DFT results

PBEsol+D3(BJ) predicts that BeCdSSe (P3m1) (-2.4% biaxial strain parallel to (0001)) has an energy difference ΔE with respect to the unstrained lattice of 8.810 meV/atom and a mean in-plane stress (negative in compression) of -2.944 GPa.
PET-OMAD-S (machine-learned potential) gives rock-salt LaS (-2% biaxial strain parallel to (001)) an energy difference ΔE with respect to the unstrained lattice of 13.05 meV/atom and a mean in-plane stress (negative in compression) of -4.079 GPa.
GGA-PBEsol gives Cu (Fm-3m) a density of states within about 0.2 eV of the Fermi energy of 0.297 states/eV per atom, a Fermi velocity averaged over the Fermi surface of 10.96 10⁵ m/s, a Hill shear modulus of 58.58 GPa, a modulus of elasticity (Hill average) of 157.1 GPa, an elastic tensor component C11 of 204.4 GPa and an elastic tensor component C12 of 144.6 GPa. When Cu (Fm-3m) is measured, the shear modulus is 46 GPa (99.90% pure), the Young's modulus is 120 GPa (hard drawn), the C11 is 168.4 GPa (cubic, single crystal, 298 K) and the C12 is 121.4 GPa (A1, single crystal, 298 K, adiabatic).
PBEsol+D3 predicts that Na3As-type Li3P has a calculated minimum direct band gap of 2.025 eV.
PET-OMat-S (machine-learned potential) gives Al3AsSb2 (I-4m2) (remark: without LO-TO splitting) a highest phonon wavenumber at q = 0 (without LO–TO splitting) of 344 1/cm.
revPBE gives Cs2AgYBr6 (Fm-3m) a calculated minimum direct band gap of 3.856 eV.
HSE06 hybrid DFT gives BeO (P42/mnm) a calculated Eg of 9.1 eV. In the lab, BeO (wurtzite, P63mc) shows a band gap of 10.6 eV.
DFT-LDA predicts that Lu2VPO8 (I-4m2) has a Hill shear modulus of 66.28 GPa, a modulus of elasticity (Hill average) of 175.6 GPa, a largest normal-mode wavenumber at the simulation cell's Brillouin-zone center of 1051 1/cm, an enthalpy of mixing ΔH_mix from the I41/amd end members LuPO4 and LuVO4 of 5.142 meV/atom, a νH of 0.324 and a vL (polycrystal) of 6.201 km/s.
rSCAN predicts that NaSbSe2 (R-3m) has a calculated Eg of 0.9 eV. As measured, NaSbSe2 (Fm-3m) has a band gap of 1.3 eV (298 K, approximate).
PET-MAD-S 1.6 (machine-learned potential) predicts that YScGaN3 (P3m1) has an incompressibility of 187 GPa.
GGA-PBEsol gives ScInN2 (P4/mmm) (at 12 GPa) (remark: doubtful) an electron effective mass of 0.30 mₑ.
PBE+D3(BJ) gives K4ICl3 (Pm-3m) a hole conductivity effective mass (directional harmonic mean) of 1.274 mₑ.
HSE06@PBE gives Ga2AlSb3 (I-4m2) a calculated Eg of 1.0 eV.
PET-MAD-S 1.6 (machine-learned potential) gives K2PtBr4 (P4/mmm) (+2% biaxial strain in the (001) plane) an average volume per atom of 35 Å^3/atom.
GGA-PBEsol predicts that LiPN2 (I-42d) has an elastic tensor component C33 of 203.0 GPa, an elastic tensor component C44 of 152.8 GPa, a νH of 0.213, a vL (polycrystal) of 9.563 km/s, a polycrystalline shear wave velocity of 5.775 km/s and a Debye temperature derived from elastic moduli of 903.4 K.
DFT-LDA predicts that 3C-GaP has a hole conductivity effective mass (directional harmonic mean) of 0.207 mₑ. Experiment gives it a hole mass of 0.5 m_e (mean value).